Calculated properties

When SnGeSi7C3 [Cm, No. 8] (-3% (001) biaxial strain) is calculated with DFT (PBEsol), the volume per atom is 15 Å³/atom. When A15 Zr3Au (-2% (110) biaxial strain) is calculated with EAM (force field), the volume per atom is 23 Å³/atom. In experiments on unstrained Zr3Au (Pm-3n), the volume is 20.64 Å³/atom (diffraction). We ran DFT-LDA on Ta4W5 [I4/mmm, No. 139] and found that its volume per atom is 16 Å³/atom. We ran SOGGA11 on V7Ru [I4/mmm, No. 139] (uniaxial strain ∥ [001]: -4.5%) and found that its volume per atom is 14 Å³/atom. We ran HSE06 hybrid DFT on Mn4Pt2LiCu [C222, No. 21] and found that its volume per atom is 15 Å³/atom. When NaZn2AlSe4 [Ama2, No. 40] is calculated with PET-OMAD-S (machine-learned potential), the volume per atom is 24 Å³/atom. When CoPt2Pd [P4/mmm, No. 123] is calculated with DFT (PBEsol), the volume per atom is 14 Å³/atom. When Mn13Co2 [C2/m, No. 12] is calculated with PET-OMat-S (machine-learned potential), the volume per atom is 11 Å³/atom. We ran r2SCAN meta-GGA on Ba4CuAgAu2O8 [I4/mmm, No. 139] and found that its volume per atom is 18 Å³/atom. When BaPbTi2O6 [Amm2, No. 38] is calculated with DFT (PBEsol), the volume per atom is 12 Å³/atom. When Mg3S2Se [R3m, No. 160] is calculated with r²SCAN+SOC, the volume per atom is 24 Å³/atom. When Mg2SiO4 [Fd-3m, No. 227] is calculated with TPSS, the volume per atom is 10 Å³/atom. In the lab, it shows a volume of 9.36 Å³/atom (diffraction). When La2LuAlO6 [I4/m, No. 87] is calculated with SCAN+rVV10, the volume per atom is 13 Å³/atom. We ran r2SCAN meta-GGA on Ni5CuIn4 [P4/mmm, No. 123] and found that its volume per atom is 14 Å³/atom. When SrAuO2 [C2/m, No. 12] (uniaxial strain ∥ [010]: -0.5%) is calculated with r2SCAN meta-GGA, the volume per atom is 16 Å³/atom. We ran rigid-ion Morse (force field) on cubic perovskite CaTiO3 and found that its volume per atom is 11 Å³/atom. Experiment gives CaTiO3 (Pnma) a volume of 11.18 Å³/atom (diffraction).